Calculated properties

According to PET-MAD-S 1.6 (machine-learned potential), KNa3Au8 (space group No. 156) has a transverse wave speed c_T in a polycrystalline solid of 1.509 km/s and a Debye temperature Θ_D from the average sound velocity of 182.7 K.
According to DFT-LDA, the (101) face of Co2B (space group No. 140) (6.4 Å thick layer) (remark: doubtful: it includes the strain energy of another functional's geometry) has a surface energy γ of 3.40 J/m².
At the GGA-PBEsol level, a (0001)-cut slab of ScHf3 (about 10 Å thick, with cadmium in place of the outermost hafnium) shows a vacuum work function of 4.03 eV.
At the GGA-PBE level, the (001) face of rutile VO2 (space group No. 136) (5.7 Å thick layer) shows a surface energy γ of 0.95 J/m².
At the GGA-PBEsol level, Ge shows an average volume per atom of 22.8 A^3/atom. Measurements on Ge (Fd-3m) find a volume of 22.64 Å³/atom (298 K, diffraction).
According to PBE0@PBE, NaGeSiN3 (space group No. 8) has a computed VBM–CBM gap of 4.98 eV.
At the DFT-LDA level, the (110) face of 3C-SiC (4.6 Å thick hydrogen-passivated film) shows an electron affinity of 2.57 eV.
At the rev-vdW-DF2 level, a sheet of GeSb2Te4 (space group R3m) (1 layer) shows a computed VBM–CBM gap of 0.40 eV.